Calculated properties

Q: What does PBE give for Ba2AsTaS6 in R-3?
A: The effective mass of electrons is 0.17 mₑ.

Task: estimate the PBEsol result for Cl1 H1 Na2 in #166 (-0.8% isotropic strain within the (0001) plane).
Answer: V/N 18.1 Å³ per atom

Task: estimate the PBE+U result for Bi1 Co2 Na1 O4 in #129.
Answer: net spin moment 0.00 Bohr magnetons per atom

Task: estimate the PBE result for GaAlNAs in P3m1 (+1.6% biaxial strain in the (0001) plane).
Answer: electronic density of states near the Fermi level (within about 0.2 eV) 0.098 states/eV per atom

Task: estimate the r2SCAN+D3(BJ) result for Lu2 O3 in #206.
Answer: softest optical mode frequency at q = 0 (negative if unstable) 82.04 cm^-1

Task: estimate the PBEsol result for Cu1 Na3 O2 in #72 (-1.6% isotropic strain within the (001) plane).
Answer: a-axis lattice constant 5.197 Å, unit-cell parameter b 10.29 Å, cell length c 5.979 Å, ρ 3.419 g/cm^3, average nearest-neighbor distance ⟨dNN⟩ 2.089 Å and shortest Cu–neighbor distance in the first coordination shell 1.860 Å

Task: estimate the SevenNet-l3i5 (machine-learned potential) result for a two-dimensional (2D) nanosheet of O1 Sn1 (+2% in-plane biaxial strain).
Answer: energy difference ΔE with respect to the unstrained lattice 6.447 meV atom⁻¹ and average in-plane stress σ2D (+ tensile, − compressive) 1.315 N/m

Q: What does LDA give for ordered GeS₀.₅Se₀.₅ in #166 (remark: without LO-TO splitting)?
A: The highest phonon wavenumber at q = 0 (without LO–TO splitting) is 208 cm^-1.

Q: What does PBE give for CsCl-type RuAl (+1.2% isotropic strain within the (001) plane)?
A: The V/N is 13.8 Å³ per atom.
As measured, unstrained RuAl (Pm-3m) has a volume of 13.39 Å³/atom (diffraction).

Q: What does r²SCAN give for Fe1 O1 in #131 (cell parameters taken from CuO) (remark: doubtful)?
A: The net spin moment is 2.00 Bohr magnetons per atom.

Task: estimate the MACE-MPA-0 (machine-learned potential) result for CuZr in Cm (+0.75% biaxial strain in the (001) plane).
Answer: energy difference ΔE with respect to the unstrained lattice 0.643 meV atom⁻¹ and ⟨σ∥⟩ (tension positive) 0.763 GPa

Task: estimate the rVV10 result for Cl3 V1 in #148 (+1.5% isotropic strain within the (0001) plane) (remark: not the ground state).
Answer: a-axis lattice constant 6.105 Å, cell length c 17.04 Å, ρ 2.849 g/cm^3, average nearest-neighbor distance ⟨dNN⟩ 2.400 Å, shortest Cl–neighbor distance in the first coordination shell 2.400 Å and longest Cl–X distance (X = first-shell neighbor) 2.403 Å
As measured, unstrained Cl3 V1 (BiI3 type, R-3) has a = 6.012 Å. As measured, unstrained Cl3 V1 (R-3) has a density of 2.82 g/cm³ (293 K, pyknometry).